DFT results

intermetallic RhBe2Al (space group Fm-3m) | DFT (r2SCAN) | average volume per atom: 10.9 A^3/atom
AlAsO4 (space group Cmcm) | DFT (r2SCAN) | average volume per atom: 10.5 A^3/atom [expt.: AlAsO4 (P3121): volume = 13.66 Å³/atom (diffraction)]
BaSr2CaSnSeS4 (space group P1) | r²SCAN+rVV10 | average volume per atom: 27.9 A^3/atom
MgGa2GeN4 (space group Cmc2_1) | r²SCAN+rVV10 | average volume per atom: 11.5 A^3/atom
Ag2In2Te3Se (space group C2) | r²SCAN+rVV10 | average volume per atom: 31.9 A^3/atom
cubic ZrW2O8 (space group P2_13) | DFT (r2SCAN) | average volume per atom: 17.8 A^3/atom [expt.: volume = 17.44 Å³/atom (diffraction)]
LiSrCuSiS4 (space group Pc) | DFT (r2SCAN) | average volume per atom: 21.0 A^3/atom
GaAl(BO3)2 (space group R-3) | DFT (r2SCAN) | average volume per atom: 8.2 A^3/atom
holmium chromium oxide HoCrO3 (space group Pnma) | r²SCAN+U | average volume per atom: 10.8 A^3/atom
LiMgIn2S4 (space group Imma) | DFT (r2SCAN) | average volume per atom: 19.5 A^3/atom
ZrSb4O8 (space group P-4b2) | r²SCAN+rVV10 | average volume per atom: 17.0 A^3/atom
titanium niobium oxide TiNb3O6 (space group R-3) | r²SCAN+U | average volume per atom: 13.1 A^3/atom